Crystal; Symmetry; System; Theory; Remark; Result; observed
C5H5NO3; P-1; -; r2SCAN+D3(BJ); doubtful; hole effective mass (harmonic mean over directions) 4.824 m_e; -
Ta2ZnBr6; C2/m; -; rev-vdW-DF2; -; theoretical bandgap energy 0.00 eV; -
HfCr3C2N2; C2/m; -; rMS-RPBEl; doubtful: it includes the strain energy of another functional's geometry; formation energy -0.18 eV per atom; -
Cu7AuIn; Imm2; -; TM; doubtful: it includes the strain energy of another functional's geometry; formation energy -0.01 eV per atom; -
C6Al2Cl10N2S4; P-1; at 1 GPa; GLLB-SC; doubtful; hole effective mass (harmonic mean over directions) 4.211 m_e; -
Be2Cd3SSe4; I-4m2; +1.5% (001) biaxial strain; HSE06; -; theoretical bandgap energy 2.05 eV; -
β-CuCNS; R3m; -; M11-L; -; average electron effective mass 0.55 m_e; -
ordered Ba1.5Sr0.5NiAsO6; P-4m2; -; r2SCAN; -; "density 6.723 g/cm3; average nearest-neighbour interatomic distance 2.067 Å; a 5.514 Å; lattice constant c 7.789 Å; mean distance d_avg of the 6 nearest atoms from the As site 1.889 Å"; -
LaHfNO2; Pmma; under 2.5 GPa pressure; HSE06@PBE; -; theoretical lowest direct bandgap 2.504 eV; LaHfNO2 (Pnma) at ambient pressure: band gap = 3.35 eV
LaCuO2; P63/mmc; -; TASK; -; theoretical lowest direct bandgap 3.343 eV; -
Al4NP2Sb; Pm; -; optPBE-vdW; -; density of states within about 0.2 eV of the Fermi energy 0.143 states/eV per atom; -
Ba3Zn2Sn4; C2/m; +1% (001) biaxial strain; r2SCAN; -; "distance from tin to the furthest atom in its first coordination sphere 2.927 Å; εzz (z normal to the (001) plane) -0.473 %"; -
Ca4Hf3O10; I4/mmm; -; PBEsol; -; average electron effective mass 0.51 m_e; -
C10H8N6; P2_1/c; shear strain of +1.12% between the [100] and [010] directions; r2SCAN+D4; -; theoretical bandgap energy 3.16 eV; -
ZrAl3-type MnPd3; -; -3% (001) biaxial strain; PBEsol; -; "density of states within about 0.2 eV of the Fermi energy 0.915 states/eV per atom; spin polarization near the Fermi level -3.95 %; largest atomic spin magnetic moment 3.839 μ_B; strain energy 16.24 meV atom⁻¹; average in-plane normal stress (+ tensile, − compressive) -6.700 GPa"; unstrained MnPd3 (long-period Cu3Au-type superlattice, I4/mmm): ordered moment = 4.1 μB (powder, for Mn, neutron diffraction)
TaMnAu6; C2/m; -; PBEsol; -; formation energy -0.03 eV per atom; -
PuAl3; Pm-3m; -; PET-OMat-S (machine-learned potential); -; volume 19.3 Å³ per atom; -
Sr2ZrBiO6; P21/c; -; MACE-MPA-0 (machine-learned potential); without LO-TO splitting; highest Γ-point phonon frequency 657 1/cm; -
C2N4O4S3; C2/c; -; rVV10; -; volume 14.8 Å³ per atom; volume = 15.61 Å³/atom (293 K, diffraction)
YSc2S3; P-3m1; [11-20] axis strained by -3%, remaining dimensions unchanged; mTASK; -; density of states within about 0.2 eV of the Fermi energy 0.416 states/eV per atom; -
Pd6NiBi; P4/mmm; +1% [001] uniaxial strain; PBEsol; -; uniaxial stress (+ tensile, − compressive) 0.548 GPa; -
rhombohedral Se; R-3; under 4.5 GPa pressure; PBEsol+D3+SOC; doubtful; hole effective mass (harmonic mean over directions) 1.858 m_e; Se (trigonal, P3121) at ambient pressure: hole mass = 1.4 m_e (density-of-states)
SnMgSSe; -; sheet; PBEsol; -; average electron effective mass 0.21 m_e; -
rhombohedral As; -; +2.4% (0001) biaxial strain; r2SCAN+D3(BJ); without LO-TO splitting; highest Γ-point phonon frequency 242 1/cm; As (R-3m): highest zone-centre phonon = 256 cm⁻¹ (at room temperature, by Raman spectroscopy, on a single crystal)
MgHfTiO5; Cmc2_1; -; SCAN+rVV10; -; theoretical lowest direct bandgap 3.779 eV; -
LuCu2As2; P-3m1; -; PBEsol; -; volume 17.5 Å³ per atom; -
MoFeGa; I4mm; -; PET-OMat-S (machine-learned potential); -; formation energy -0.07 eV per atom; -
In2PbFeCl6; R-3; -2.4% [11-20] uniaxial strain; PBEsol; -; "lattice constant c 16.90 Å; density 4.353 g/cm3; average nearest-neighbour interatomic distance 2.591 Å; shortest center-to-vertex distance in the In coordination polyhedron 3.068 Å; distance from indium to the furthest atom in its first coordination sphere 3.213 Å; mean strain normal to the load axis 1.118 %"; -
Zr2BC; Cmcm; on the lattice of Zr2BN; PBEsol; -; compression modulus 244 GPa; -
ordered Hg0.4Zn0.6S; R3m; -; Stillinger-Weber (force field); -; "c44 22.37 GPa; Poisson's ratio (Hill) 0.356; longitudinal sound velocity vl (polycrystalline) 4.638 km/s; isotropic aggregate VS 2.195 km/s; Debye temperature from elastic constants 263.2 K"; -
In6GaAs6Sb; R3m; -; r2SCAN; -; "density 5.510 g/cm3; average nearest-neighbour interatomic distance 2.635 Å; a 4.322 Å; lattice constant c 74.32 Å; mean distance d_avg of the 4 nearest atoms from the As site 2.639 Å"; -
TiTa5Ge3; R3; +0.8% (0001) biaxial strain; PET-OMat-S (machine-learned potential); -; "strain energy 1.394 meV atom⁻¹; average in-plane normal stress (+ tensile, − compressive) 1.515 GPa"; -